Computed values

According to mTASK, bunsenite (nickelous oxide) (structure optimized with r2SCAN+U) has a calculated smallest direct band-gap energy Eg,dir of 3.01 eV. Experiment gives NiO (R-3m) a band gap of 4.0 eV (powder, O K-edge x-ray emission and absorption).

At the DD-RSH-CAM with spin-orbit coupling level, calcium wolframate (space group No. 88) (structure relaxed at the r²SCAN level) shows a calculated smallest direct band-gap energy Eg,dir of 7.30 eV.